Na5Zr2F13 (C2/m): theory against experiment

Volume: calculated: r2SCAN+rVV10 12.98 Å³/atom; r2SCAN0 13.04 Å³/atom; r²SCAN 13.21 Å³/atom | experiment: 13.34 Å³/atom (diffraction)